DFT results

## cubic Ru₄EuSb₁₂ [Im-3]
DFT (LDA) results
E_f: -0.34 eV/atom

## C15 Ni₂Sc
PBE0 results
E_f: -0.40 eV/atom
experiment: formation enthalpy = -129 kJ/mol, or -0.446 eV per atom (give or take 0.024, by direct synthesis calorimetry)

## C14 Laves phase Cr₂Ti
HSEsol results
E_f: 0.51 eV/atom

## trigonal In₂Zn₃S₆ [P3m1]
r²SCAN+D4 results
E_f: -0.82 eV/atom

## cubic USi₃ (uranium trisilicide) [Pm-3m]
B3LYP results
E_f: -0.16 eV/atom
experiment: formation enthalpy = -31.6 kcal/mol (298 K)

## tetragonal LaCuOSe (lanthanum copper oxyselenide) [P4/nmm]
HSE06+D3 results
E_f: -2.26 eV/atom

## trigonal In₃Pd₂ [P-3m1]
revTPSS results
E_f: -0.50 eV/atom
experiment: formation enthalpy = -285 kJ/mol (300 K, high-temperature direct drop calorimetry)

## monoclinic WCaSr₂O₆ [P2₁/c]
RPBE results
E_f: -2.63 eV/atom

## cubic hafnium(IV) nitride
AM05 results
E_f: -1.62 eV/atom

## MgO (magnesia)
PET-OMATPES (a learned potential that was trained on r²SCAN), at its own relaxed structure and not DFT's results
E_f: -2.97 eV/atom
experiment: formation enthalpy = -601.6 kJ/mol, or -3.118 eV/atom (298 K, microcrystal)

## orthorhombic BaMgF₄ (barium magnesium fluoride) [Cmc2₁]
LAK results
E_f: -4.12 eV/atom

## BaMn2As2 [I4/mmm]
B3LYP results
E_f: -1.00 eV/atom

## Li2ZnSnSe4 [Pc]
PBE+D3 results
E_f: -0.80 eV/atom

## cubanite (CuFe2S3) [Pnma]
vdW-DF-cx results
E_f: -0.39 eV/atom

## NaCl-type terbium mononitride
BEEF-vdW results
E_f: -1.62 eV/atom
experiment: formation enthalpy = -332 kJ/mol (rock salt)

## LaAl [Cmcm]
RPBE results
E_f: -0.41 eV/atom